Calculated properties

compound; symmetry; functional; calculated bandgap energy [eV]; experiment
LiSn2O3(OH)3; Cm; HSE; 4.74; -
Ag7ZnGa7RhTe4S12; No. 1; r²SCAN; 0.58; -
BaSi4O9; No. 188; r²SCAN; 5.05; -
K5AgPb3I12; No. 6; HSEsol; 3.48; -
Pd5Tl3; No. 51; r²SCAN; 0.00; -
Ga7AlP8; No. 216; r²SCAN; 1.85; -
B3 BeTe; -; HSE; 2.71; band gap = 2.8 eV (indirect)
MgCd2ZnS4; No. 82; HSE; 2.94; -
CaHg2Cd2O4(OH)F; No. 12; G0W0 with spin-orbit coupling; 2.80; -
La5Al3Ti3O18; C2/m; HSE; 4.25; -
ZnGa3TiN5; No. 1; r2SCANh; 3.54; -
Bi4O7; P-1; G0W0 with spin-orbit coupling; 2.35; band gap = 1.89 eV (optical gap quoted from earlier work)